Calculated properties

Task: estimate the HSE06+D3 result for GGG (Ga$_5$Gd$_3$O$_{12}$).
Answer: calculated bandgap energy 5.3 eV
As measured, it has a band gap of 5.7 eV (garnet, 298 K).

Task: estimate the r2SCAN+rVV10 with independent particles and HSE06's gap, where absorption reaches 1 per μm result for InP$_2$Se$_6$Tl [P$\bar{1}$, No. 2] (after r2SCAN+rVV10 structural relaxation) (remark: by direct transitions alone, 0.27 eV above the indirect gap).
Answer: calculated optical bandgap 2.45 eV

Q: What does CAM-B3LYP give for ilmenite (FeO$_3$Ti) (cell and ions relaxed in r2SCAN+U)?
A: The calculated bandgap energy is 5.9 eV.

Task: estimate the r2SCAN, Reuss's bound at 300 K result for rock-salt OSr.
Answer: bulk modulus B 89 GPa
Experiment gives OSr (Fm-3m) a bulk modulus of 88 GPa (ultrasonic pulse-echo).

Q: What does revPBE give for cubic double perovskite Ba$_2$O$_6$WZn (remark: of the electrons alone, at long wavelengths)?
A: The refraction index is 2.21 and the Δn is 0.000.

Task: estimate the B3LYP result for ZnAl2O4 spinel [Fd-3m].
Answer: electronic part of the relative permittivity (ε$_{el}$) 3.13

Task: estimate the revPBE+D3 result for CaBi2 [Cmcm].
Answer: atomic volume 29 Å³ per atom
Experiment gives it a volume of 30.82 Å³/atom (diffraction).

Task: estimate the r2SCANh result for CdCl2-type NiCl2 [R-3m].
Answer: calculated bandgap energy 3.8 eV
When it is measured, the band gap is 4.7 eV (single crystal, 100 K, photoconductivity).

Task: estimate the RPBE result for hcp Ru.
Answer: elastic stiffness coefficient c$_{33}$ 611 GPa, elastic stiffness coefficient c$_{44}$ 178 GPa and elastic stiffness coefficient c$_{66}$ 185 GPa
When it is measured, the C33 is 624.2 GPa (hcp, single crystal, 298 K), the C44 is 180.6 GPa (hexagonal, single crystal, 298 K) and the C66 is 191.3 GPa (hcp, single crystal, 173 K).

Q: What does B3LYP give for Ru$_2$SiTi [Fm$\bar{3}$m, No. 225]?
A: The calculated smallest direct band-gap energy E$_g$,dir is 1.47 eV.

Q: What does r2SCAN give for gamma′-AlNi$_3$ [Pm$\bar{3}$m, No. 221]?
A: The a-axis length is 3.526 Å.
As measured, it has a = 3.589 Å (L1_2, 298 K).

Task: estimate the OFR2 result for Mg$_2$Si [Fm$\bar{3}$m, No. 225].
Answer: formation energy from the elements -0.2 eV atom⁻¹
When it is measured, the formation enthalpy is -63.59 kJ/mol, or -0.2197 eV/atom (cubic).